[PBE] NbTiN2(11-20) surface [P3m1], 8.0 Å thick film: mean distance to the nearest neighbour = 1.956 Å, distance between the film's outermost nuclei = 6.609 Å, shortest distance between two atoms = 1.898 Å
[LDA] zirconium(IV) oxide(101) surface [P42/nmc], 11.8 Å thick film: calculated band gap = 3.57 eV [measured: bulk ZrO2 (tetragonal, P42/nmc): band gap = 5.8 eV]
[HSE06@PBE] zinc tungsten oxide [P2/c]: calculated smallest direct gap = 4.751 eV
[WC] Si4Ge3C [P-43m]: density of states within about 0.4 eV of the Fermi level = 0.107 states/eV per atom
[PBEsol] ordered CdS0.5Se0.5 [P4/mmm] (remark: doubtful): density of states within about 0.2 eV of the Fermi level = 0.115 states/eV per atom
[r2SCAN] Hf4CN2 [I4/mmm], S_N, on 1 of 10 sublattice sites (remark: doubtful): substitution energy = 1.76 eV
[PET-OMat-S (machine-learned potential)] cubic palladium diselenide: volume = 20.6 Å³/atom [measured: PdSe2 (Pbca): volume = 21.20 Å³/atom (diffraction)]
[rSCAN] GeCSi6 [Pm]: calculated band gap = 0.00 eV
[r2SCAN] NbNiAl2(100) surface [I-4m2], 7.5 Å thick film: work function = 4.04 eV
[rigid-ion Morse (force field)] MgZn3O4 [P3m1], (11-20) surface, 4.9 Å film: surface energy = 1.27 J/m2
[PBE] copper indium selenide [P3m1], Cu_In[0], 36-atom supercell (remark: doubtful): net spin moment of the cell = 0.379 μB, largest spin moment on one atom = 0.030 μB
[r2SCAN] C15 ZrV2 [Fd-3m], H_i[0], supercell size: 24 atoms, chemical potential limit: V-rich: formation energy = -0.90 eV
[LDA] alpha-WB [I41/amd]: density of states within about 0.4 eV of the Fermi level = 0.305 states/eV per atom
[optB86b-vdW] ordered In0.5Ga0.25Al0.25Sb [I-42m]: formation energy = -0.09 eV/atom
[PBE] Ti3Nb3Al2C4 [P3m1], Sc substituting for Ti (site 2 of 3), 16.7% Sc: density of states within about 0.4 eV of the Fermi level = 0.324 states/eV per atom
[r2SCAN] diamond cubic elemental silicon(111) surface, hydrogen-terminated film, 15.7 Å thick: distance between the film's outermost nuclei other than H = 13.29 Å, shortest distance between two atoms other than H = 2.347 Å
[PBE] copper chromium disulfide [R3m]: largest spin moment on one atom = 2.970 μB [measured: ordered moment = 2.37 μB (for Cr, by neutron diffraction)]
[vdW-DF2] B2 CoTi(110) surface [Pm-3m], 10.5 Å thick film: density of states within about 0.2 eV of the Fermi level = 0.880 states/eV per atom, spin polarisation near the Fermi level = 30.34 %, largest spin moment on one atom = 0.746 μB
[PET-OMat-S (machine-learned potential)] Na2LiBi3S6 [C2/m]: shear modulus (Hill average) = 22.88 GPa, Young's modulus (Hill average) = 57.79 GPa, highest zone-centre vibration of the computed cell = 249.4 cm⁻¹, Poisson's ratio (Hill average) = 0.263, longitudinal speed of sound in a polycrystal = 3.728 km/s, transverse speed of sound in a polycrystal = 2.115 km/s
[r²SCAN+D3(BJ)] zinc telluride(110) surface [F-43m], 15.0 Å thick film: ionization potential = 5.37 eV [measured: ionisation energy = 5.75 eV ((110) face)]
[PBEsol] Be2Mg2ZnO5 [Imm2] (remark: doubtful): hole mass (harmonic mean over directions) = 2.117 m_e
[PBEsol] AgCuAl [Imm2], (100) surface, 4.5 Å film: surface energy = 1.51 J/m2
[PBEsol] TiNbLi2 [P4/mmm]: density of states within about 0.4 eV of the Fermi level = 0.764 states/eV per atom, highest zone-centre vibration of the computed cell = 476.0 cm⁻¹
[LDA] ordered AlP0.5As0.5(11-20) surface [P3m1], 5.9 Å thick film: mean distance to the nearest neighbour = 2.349 Å, distance between the film's outermost nuclei = 4.423 Å, shortest distance between two atoms = 2.299 Å